DFT results

crystal, symmetry, system, method, remark, result, lab value
CrFeHfGe₂, "Pbcm, no. 57", -, PBE, -, volume 14.4 Å³/atom, -
Pb2MnFeO6, P4/mmm, -, LDA, doubtful: it includes the strain energy of another functional's geometry, formation energy -1.51 eV atom⁻¹, -
β-titanium, -, -, PBE, -, volume 17.2 Å³/atom, "volume 17.68 Å³/atom (298 K, diffraction)"
LuAuSn, P63mc, -, PBEsol, -, D(E_F) 0.135 states/eV per atom, -
In₅GaAl₂N₈, "Cm, no. 8", -, LAK, -, harmonic average of the effective mass of holes over crystal directions 0.460 m_e, -
monoclinic Cu₆Sn₅, -, -3% biaxial strain in the (001) plane, LDA, -, "near-Fermi-level density of states (DOS, window half-width ≈ 0.4 eV) 0.307 states/eV per atom; energy relative to the unstrained structure 17.56 meV per atom; mean in-plane stress σ_∥ (positive = tensile) -5.417 GPa", -
MoO3, -, "sheet, +2.25% biaxial strain in its plane", HSE06@PBE, -, CBM depth below vacuum 6.12 eV, -
Sc₈AlGaN₁₀, "R3̄m, no. 166", -, PBE, doubtful: the gap is so narrow that the bands may be inverted, harmonic average of the effective mass of holes over crystal directions 0.530 m_e, -
BaW6O18, P6mm, -, LDA, -, "near-Fermi-level density of states (DOS, window half-width ≈ 0.4 eV) 0.164 states/eV per atom", -
K₄MnSi₂O₇, "P1̄, no. 2", -, PBE+U, -, largest atomic spin magnetic moment 4.560 μ_B, -
BiSbS₃, "R3m, no. 160", -, PBEsol, -, calculated min. direct gap 0.304 eV, -
Bi₂RuFeO₆, "R3, no. 146", -, SevenNet-0 (machine-learned potential), -, lowest Γ-point phonon frequency excluding acoustic modes (imaginary reported as negative) 75.67 cm-1, -
Ag₅CuSn₆, "P3̄m1, no. 164", -, PBE+D3(BJ), -, "near-Fermi-level density of states (DOS, window half-width ≈ 0.4 eV) 0.337 states/eV per atom", -
Ga₄TeSeS₂, "P3m1, no. 156", -, PBE+D3(BJ), -, volume 24.1 Å³/atom, -
Ba₃ZrHf₂O₉, "Cmmm, no. 65", -, PBEsol, doubtful: it includes the strain energy of another functional's geometry, formation energy -3.39 eV atom⁻¹, -
InAlN2, P3m1, +3% uniaxial strain along [0001], MACE-MPA-0 (machine-learned potential), -, energy relative to the unstrained structure 8.885 meV per atom; uniaxial stress (tension positive) 7.388 GPa, -